Simulation summary

Er₂Cs₃I₉ (P6₃/mmc) by r2SCAN+rVV10 (remark: without LO-TO splitting) → ω_max(Γ) 167 1/cm
Zn₂Na₂O₃ (P4₃2₁2) by DFT (r2SCAN) (remark: without LO-TO splitting) → ω_max(Γ) 643 1/cm
half-Heusler BiNiY by DFT (r2SCAN) (remark: without LO-TO splitting) → ω_max(Γ) 180 1/cm
K₂Se₂O₇ (C2/c) by DFT (r2SCAN) (remark: without LO-TO splitting) → ω_max(Γ) 964 1/cm
SnBi₃O₇ (C222₁) by DFT (r2SCAN) (remark: has imaginary modes; without LO-TO splitting) → ω_max(Γ) 696 1/cm
YBi(BO3)2 (R-3) by DFT (r2SCAN) (remark: without LO-TO splitting) → ω_max(Γ) 1239 1/cm
alpha-PtNa₂O₃ by DFT (r2SCAN) (remark: without LO-TO splitting) → ω_max(Γ) 589 1/cm
alpha-alumina by DFT (r2SCAN) (remark: without LO-TO splitting) → ω_max(Γ) 758 1/cm; vs experimental value: highest zone-centre phonon 751 cm⁻¹ (corundum, ceramic, Raman backscattering)
Zr7O11N2 (P1) by DFT (r2SCAN) (remark: without LO-TO splitting) → ω_max(Γ) 780 1/cm
MoSnF₅ (C2/c) by r2SCAN+U (remark: has imaginary modes; without LO-TO splitting) → ω_max(Γ) 567 1/cm
gold(I) sulfide (Pn3̄m) by DFT (r2SCAN) (remark: without LO-TO splitting) → ω_max(Γ) 399 1/cm
Bi2Te3-type indium(III) telluride (R3̄m) by r2SCAN+rVV10 (remark: has imaginary modes; without LO-TO splitting) → ω_max(Γ) 156 1/cm
In₂Pt₈As (P4/mmm) by DFT (r2SCAN) (remark: without LO-TO splitting) → ω_max(Γ) 226 1/cm
Ba3GeO5 (R3m) by DFT (r2SCAN) (remark: has imaginary modes; without LO-TO splitting) → ω_max(Γ) 763 1/cm
osmium tetrachloride (Cmmm) by r2SCAN+rVV10 (remark: without LO-TO splitting) → ω_max(Γ) 376 1/cm
Mo₂Cs₃Br₉ (P6₃/mmc) by r2SCAN+U+rVV10 (remark: without LO-TO splitting) → ω_max(Γ) 248 1/cm